Computed values

At the DFT (LDA) level, hexagonal CoCuAl6 (P-6m2, No. 187) shows a volume of 14.1 Å3/atom.
At the DFT-PBE level, tetragonal NaMgAs (P4/nmm, No. 129) (+1.2% biaxial strain in the (001) plane) shows a volume of 23.7 Å3/atom. Experiment gives unstrained NaMgAs (P4/nmm) a volume of 23.18 Å³/atom (diffraction).
At the DFT-PBE level, Zr2Al3C4 (P63/mmc) shows a volume of 12.1 Å3/atom.
At the PBE+D3(BJ) level, hexagonal GaBNAs (P-6m2, No. 187) shows a volume of 15.8 Å3/atom.
At the MACE-MPA-0 (machine-learned potential) level, orthorhombic VPtNi (Imm2, No. 44) (+1% uniaxial strain along [100]) shows a volume of 13.3 Å3/atom.
According to DFT-PBE, hexagonal InAlS3 (P63/mmc, No. 194) has a volume of 21.1 Å3/atom.
According to DFT-PBEsol, orthorhombic In2TlGaTe4 (I222, No. 23) (-3.6% biaxial strain in the (100) plane) has a volume of 28.4 Å3/atom.
According to DFT-PBE, tetragonal HfTaO4 (P-4m2, No. 115) has a volume of 11.0 Å3/atom.
According to DFT-PBEsol, tetragonal Sr2HfNbO6 (P4/mmm, No. 123) has a volume of 13.4 Å3/atom.
According to DFT-PBE, trigonal Si2CGe (P3m1, No. 156) (-1% biaxial strain in the (10-10) plane) has a volume of 15.4 Å3/atom.
According to DFT-PBE, orthorhombic YZr2Ni3Al3 (Imm2, No. 44) has a volume of 16.7 Å3/atom.
According to DFT-r2SCAN, fluorite-type cobalt disilicide (Fm-3m, No. 225) (+1% uniaxial strain along [111]) has a volume of 12.6 Å3/atom. Measurements on unstrained CoSi2 (Fm-3m) find a volume of 12.87 Å³/atom (diffraction).
According to PBE+U, orthorhombic MgCo2Mn2O8 (Imm2, No. 44) has a volume of 10.6 Å3/atom.
At the DFT-PBE level, cubic IrIn (Pm-3m, No. 221) (+2% biaxial strain in the (001) plane) shows a volume of 17.4 Å3/atom.
According to DFT-PBE, hexagonal W2AlN3 (P-6m2, No. 187) has a volume of 10.0 Å3/atom.
According to DFT-r2SCAN, monoclinic TaWGe2Si2 (C2, No. 5) has a volume of 15.0 Å3/atom.
At the DFT-PBEsol level, tetragonal Pb3ZrTi2O9 (P4mm, No. 99) (remark: doubtful: it relaxed to a cell whose proportions differ from the given one's by over 8%) shows a volume of 13.1 Å3/atom.
According to PBE+D3(BJ), trigonal tellurium (-3% uniaxial strain along [1-100]) has a volume of 31.6 Å3/atom. When unstrained Te (P3121) is measured, the volume is 33.94 Å³/atom (diffraction).
According to PBE+U, orthorhombic Rb3PdFeO4 (Cmcm, No. 63) has a volume of 20.4 Å3/atom.
At the DFT-PBEsol level, cubic WRu (Fd-3m, No. 227) shows a volume of 14.6 Å3/atom.
At the DFT-PBEsol level, tetragonal Fe6GeSi (P4/mmm, No. 123) (-1% biaxial strain in the (001) plane) shows a volume of 11.2 Å3/atom.
At the DFT-PBE level, MgPtO2 (R-3m) shows a volume of 11.7 Å3/atom.
At the DFT (LDA) level, tetragonal CaCdO2 (P4/mmm, No. 123) shows a volume of 12.8 Å3/atom.
According to DFT-PBEsol, cubic Rb2TlScCl6 (Fm-3m, No. 225) has a volume of 32.1 Å3/atom.